Simulation summary

| crystal | symmetry | system | lab value | theory | result |
|---|---|---|---|---|---|
| InZr4N3 | P63/mmc | - | - | r2SCAN meta-GGA | atomic volume 14.7 Å³ per atom |
| Cs2HgTe2 | I4/mmm | - | - | r2SCAN+rVV10 | atomic volume 54.7 Å³ per atom |
| Ba2PdSn6 | P-3m1 | (10-10) surface | - | r2SCAN meta-GGA | workfunction 2.94 eV |
| Sc4GaS2 | Cmcm | - | - | linear response in r2SCAN | electron-phonon coupling strength 0.46 |
| RbMnBr3 | P63cm | - | RbMnBr3 (P63/mmc): volume 31.43 Å³/atom (diffraction) | r2SCAN+U+rVV10, at 300 K with vibrations | r2SCAN+U volume at 300 K including vibrational effects 31.70 Å³ per atom |
| K2GeSe3 | P-1 | - | - | HSE06 hybrid DFT | calculated min. direct gap 2.80 eV; calculated energy gap including spin-orbit interaction 2.67 eV |
| NaSbTe2 | R-3m | - | - | r2SCAN+rVV10, quasi-harmonic to first order | r2SCAN thermal pressure coefficient at 300 K 2.22 MPa/K; Grüneisen γ (300 K, r²SCAN + dispersion correction) 1.71; direction-averaged linear expansion coefficient αL(300 K) computed with the r2SCAN functional 23.1 ppm/°C |
| AgZn2InSe4 | Pmn21 | gap: HSE06, wavelength: 1550, thickness: 500 | - | r2SCAN+rVV10 with independent particles and HSE06's gap, at long wavelengths | long-wavelength refractive index (IPA) 2.57; zero-frequency birefringence at the independent-particle level 0.034 |
| MgZn4O5 | P3m1 | - | - | r2SCAN meta-GGA | optical dielectric constant 3.95; wavenumber of the lowest optical phonon at the Γ point 35 cm-1; frequency of the highest optical mode at the Γ point (LO–TO splitting included) 648 cm-1; average frequency ω_avg of the polar lattice vibrations 401 cm-1 |
| Pr3Be4Si4 | Immm | - | - | r2SCAN meta-GGA | mass per unit volume 4.88 g/cm³; decomposition energy ΔEd (compound minus competing phases) 56 meV/atom; DOS at the Fermi level 0.25 per eV per atom |
| SrNi4O8 | R-3m | - | - | HSE06, on the structure from r2SCAN+U | electronic contribution to the relative permittivity at the HSE06 level 5.83 |
| In3SbTe2 | P-3m1 | - | - | r2SCAN+rVV10 | elastic shear modulus 27 GPa; Young's modulus 69 GPa |
| chalcopyrite cadmium germanium phosphide | - | - | - | r2SCAN's bands fitted to HSE06's (with spin-orbit coupling) | Eg used (HSE06+SOC) 1.75 eV |
| Li5AsSe4Br2 | Amm2 | - | - | r2SCAN with independent particles and HSE06's gap, at 589 nm | Δn at 589 nm (for hν < direct Eg) 0.121; refractive index at 589 nm (for photon energies below the direct gap) 2.37 |
| chalcopyrite ZnGeSb2 | - | - | - | r2SCAN meta-GGA | calculated min. direct gap 0.15 eV |
| stannite CuZn2GaSe4 | I-42m | - | - | HSE06 with spin-orbit coupling where it matters, averaged at 300 K, over all directions | average effective mass of holes with the HSE06 hybrid functional 0.69 m_0 |